First-principles data

Formula  Symmetry  Theory  Result  expt.
NpPS  No. 8  r2SCAN  magnetisation 0.003 T; spin polarisation at Fermi level -9 %  -
Fe2PdPt8  No. 12  r2SCAN  states at the Fermi level 0.75 per eV per atom  -
Pt6SnTe2  No. 107  HSE06  calculated band gap 0.00 eV  -
DyCu4In  No. 216  r2SCAN  nearest neighbours (Cu–Cu) 2.52 Å; nearest neighbours (Cu–In) 2.97 Å; nearest neighbours (Dy–Cu) 2.97 Å  -
cadmium ferrite (CdFe2O4)  -  HSE06  calculated least direct gap 3.45 eV  CdFe2O4 (alloy, Fd-3m): smallest direct gap 2.1 eV (film, 130 nm, optical absorption)
MnIn3Br5  No. 140  r2SCAN+U+rVV10  net moment 0.00 μB per atom  -
Ba2Fe7O18  P-1  r2SCAN+U  electron mass (at 9° from [111]) 1.2 m_e; electron mass (at 12° from [1−11]) 2.2 m_e; electron mass (at 19° from [10−1]) 9.7 m_e  -
ordered Ta0.5Nb0.5Ga  No. 26  r2SCAN  states at Fermi level with spin-orbit coupling 0.17 per eV per atom  -
ScZrCu2Sn2  No. 156  r2SCAN  electrons per atom (filled shells, Sc 3d) 2.0; band centre from the Fermi level (filled shells, Sc 3d) -2.18 eV; electrons per atom (filled shells, Zr 4d) 3.2; band centre from the Fermi level (filled shells, Zr 4d) -2.43 eV; electrons per atom (filled shells, Cu 3d) 9.7; band centre from the Fermi level (filled shells, Cu 3d) -3.79 eV  -
C12H8O10P2W2  No. 2  r2SCAN+rVV10  distance to the next valence band 0.08 eV  -
SnAtBr  No. 62  r2SCAN+rVV10  mean Bader basin volume (Sn) 26.0 Å³; mean Bader basin volume (At) 47.1 Å³; mean Bader basin volume (Br) 33.2 Å³  -
CaNi2Sb2  P4/nmm  r2SCAN  states at the Fermi level 0.55 per eV per atom  -